Crystal & Space group & Case & Theory & Average volume per atom [Å^3/atom] & experiment \\
\hline
Be$_{3}$N$_{2}$ & #194 & +1.2% biaxial strain in the (0001) plane & DFT (PBEsol) & 6.9 & unstrained Be3N2 (Ia-3): volume 6.75 Å³/atom (diffraction) \\